Simulation summary

Compound & Symmetry & Case & Functional & Incompressibility [GPa] & experimental value \\
\hline
InGa2PAs2 & No. 119 & - & LDA & 72 & - \\
Mo-Ag compound MoAg & No. 166 & at the lattice parameters of MoCu & MACE-MPA-0 (machine-learned potential) & 441 & - \\
cesium bismuth niobium chloride Cs4BiNbCl12 & No. 166 & - & PET-OMat-S (machine-learned potential) & 5 & - \\
hafnium tantalum niobium oxide HfTa2NbO8 & No. 44 & - & MACE-MPA-0 (machine-learned potential) & 235 & - \\
trirutile-type Li2TiF6 & - & - & PET-OMat-S+D3(BJ) (machine-learned potential) & 56 & - \\
Ba2RuTaO6 & Fm-3m & - & SevenNet-l3i5 (machine-learned potential) & 168 & - \\
ordered ZnS0.5Se0.5 & No. 115 & - & Stillinger-Weber (force field) & 84 & - \\
magnesium niobium oxide Mg2NbO4 & No. 74 & - & MACE-MPA-0 (machine-learned potential) & 148 & - \\
ST12 Ge & - & - & PBE & 52 & bulk modulus = 76 GPa (Ge-III, st12, pressure derivative fixed at 5, compression) \\
lead germanide PbGe & No. 216 & - & AM05 & 40 & - \\
Ba-Cu-Ga compound BaCu3Ga4 & No. 123 & - & PET-OMat-S (machine-learned potential) & 56 & - \\
rock-salt SnS & - & - & PBEsol & 61 & SnS (Pnma): bulk modulus = 38.68 GPa (polycrystal, 97% dense, ultrasonic speeds) \\
indium scandium oxide In3ScO6 & No. 148 & 50% unlike-species pairs, R-3 ordering & SevenNet-0 (machine-learned potential) & 156 & - \\
MgZn2S2Se & No. 156 & - & SevenNet-0 (machine-learned potential) & 60 & - \\
SrAl2HfO6 & P4/mmm & - & MACE-MPA-0 (machine-learned potential) & 184 & - \\
fcc Au & - & - & r2SCAN & 155 & bulk modulus = 173.5 GPa (single crystal, from literature single-crystal elastic constants) \\